HSE06@PBE gives MgZn₂O₃ in #156 a theoretical width of the largest electronic gap close to EF of 2.979 eV and a theoretical energy of the lowest unoccupied state relative to the highest occupied state of 2.979 eV. Measurements on MgZn2O3 (alloy, P63mc) find a band gap of 3.99 eV (film, optical transmission).
PBE gives a Si(P) center (next to 3 Al and 1 Ga) in Ga₂AlP₂As in #156 (1/8 substitution) a lattice parameter a of 3.955 Å, a c lattice constant of 9.736 Å, an average distance from the dopant site to its 4 nearest neighbors of 2.420 Å and an atomic volume change ΔΩ/Ω0 of 0.970 %.
optB88-vdW predicts that a neutral C(Si) center in Si₂GeC in #115 (supercell of 32 atoms) has a mean density of states in a window of roughly ±0.4 eV centred on EF of 0.208 states/eV per atom.
PBEsol gives a (11-20)-oriented surface of Ti₂Pt₂GeSi in #160 (slab thickness = 6.2 Å) a work function of 4.32 eV.
PW91 gives CSi7 in P-4m2 a mean density of states in a window of roughly ±0.4 eV centred on EF of 0.067 states/eV per atom.
r2SCAN+D3(BJ) predicts that a (010)-oriented surface of VNbO₄ in #14 (slab thickness = 7.1 Å) has a magnetic moment of 0.33 μB per atom.
PBE gives a (101)-oriented surface of PtAl in #123 (slab thickness = 12.8 Å) a mean nearest-neighbor separation of 2.612 Å, a geometric slab thickness excluding atomic radii of 10.78 Å and a min. internuclear distance of 2.532 Å.
PBEsol predicts that a (100)-oriented surface of RhNiAs in #129 (slab thickness = 7.1 Å) has a specific surface energy of 1.77 J/m^2.